According to DFT-LDA, BaPtSn2 (space group R-3m, No. 166) (remark: without LO-TO splitting) has a highest Γ-point phonon frequency of 157 cm-1.
At the HSE06 hybrid DFT level, NbRu2Fe (space group I4/mmm, No. 139) shows an electron spin polarization in an energy window around E_F of -26.70 % and a largest single-site spin moment (m_max) of 3.764 μB.
At the EAM (force field) level, Pt5Al (space group P4/mmm) shows a lowest zone-center optical phonon frequency (negative if imaginary) of 45.83 cm-1.
At the PET-MAD-S 1.6 (machine-learned potential) level, PbGeSeTe (space group R3m) shows a lowest zone-center optical phonon frequency (negative if imaginary) of 45.81 cm-1, an average lattice thermal conductivity at 300 K of 1.270 W/(m·K), a κ_L (⊥ c, 300 K) of 1.453 W/(m·K), a c-axis κ_lat at 300 K of 0.903 W/(m·K) and a κ_l,avg (300 K, no isotope scattering) of 1.277 W/(m·K).
According to HSE12+SOC, ordered Zn0.5Hg0.5SnO3 (space group R3, No. 146) has a volume of 11.9 Å3/atom.
At the HSE06 hybrid DFT level, ordered Ga0.75Al0.25P0.75Sb0.25 (space group R3m, No. 160) (on the lattice of Ga3AlP3As) shows a calculated E_g of 0.78 eV.
At the HSE06 hybrid DFT level, In3Al3NP5 (space group P3m1, No. 156) shows a volume of 21.2 Å3/atom.
At the HISS level, PNO2F6 (space group C2/m, No. 12) (at 2 GPa) shows a calculated E_g of 7.08 eV.
According to mBEEF, MgLa (space group P4/nmm, No. 129) has a density of states N(E) averaged over approximately E_F ± 0.2 eV of 1.048 states/eV per atom.
According to DFT-LDA, ScHf2B6 (space group P6/mmm, No. 191) has a density of states N(E) averaged over approximately E_F ± 0.2 eV of 0.151 states/eV per atom.
At the DD-RSH-CAM level, BaAl2Se4 (space group Cccm, No. 66) (on the lattice of BaAl2S4) shows a calculated E_g of 4.32 eV.
At the r2SCAN meta-GGA level, Ti2V2N3 (space group C2/m, No. 12) shows an electron-phonon resistivity at 300 K of 72.3 μΩ cm.
According to r2SCAN meta-GGA, Cu2SiTe3 (space group Imm2, No. 44) has a density of states N(E) averaged over approximately E_F ± 0.2 eV of 0.119 states/eV per atom.
According to DFT-LDA, ordered Cd0.5Hg0.5S (space group P3m1, No. 156) (-1.2% biaxial strain in the (0001) plane) has a strain energy of 2.421 meV per atom and an avg. in-plane stress (+ = tension) of -1.220 GPa.
According to HSE06+BSE, orthorhombic LaTaO4 (remark: doubtful) has an E_b^exc of the direct-exciton ground state of 0.437 eV and a BSE refractive index at 589 nm of 2.235.
According to HSE06 hybrid DFT, Ge3Sn6C (space group R3m, No. 160) has a volume of 27.4 Å3/atom.
According to HSE06 hybrid DFT, AlO (space group Immm) (on the lattice of GaO) has a calculated E_g of 3.45 eV.
At the rev-vdW-DF2 level, Sn2PtSe6 (space group P-31m, No. 162) (+0.75% biaxial strain in the (0001) plane) shows a volume of 25.6 Å3/atom.
At the MACE-MPA-0 (machine-learned potential) level, Sr4PbSe5 (space group I4/m) shows an enthalpy of formation of -1.78 eV per atom.
According to r2SCAN meta-GGA, InGaAlP3 (space group Imm2, No. 44) has a lattice parameter along the a axis of 3.958 angstrom, a unit-cell parameter b of 3.965 angstrom, a unit-cell edge length c of 16.88 angstrom, a volumetric mass density of 3.817 g/cm^3 and an average distance from each atom to its closest neighbor of 2.404 angstrom.
At the MACE-MPA-0 (machine-learned potential) level, Sc6Lu2InS3 (space group C2/m, No. 12) shows a lowest zone-center optical phonon frequency (negative if imaginary) of 53.18 cm-1.
Experimentally, VPd3 (I4/mmm) has a volume of 14.34 Å³/atom (diffraction). According to r2SCAN meta-GGA, VPd3 (space group R-3m, No. 166) has a volume of 14.6 Å3/atom.
According to PET-MAD-S 1.6 (machine-learned potential), ordered Ta0.5Nb0.5Pd (space group P4mm, No. 99) has a bulk modulus B_0 of 187 GPa.
At the GGA-PBEsol level, GdTeCl (space group P4/nmm) (remark: doubtful: the gap is so narrow that the bands may be inverted) shows an orientationally averaged effective hole mass (harmonic average) of 0.298 m_0.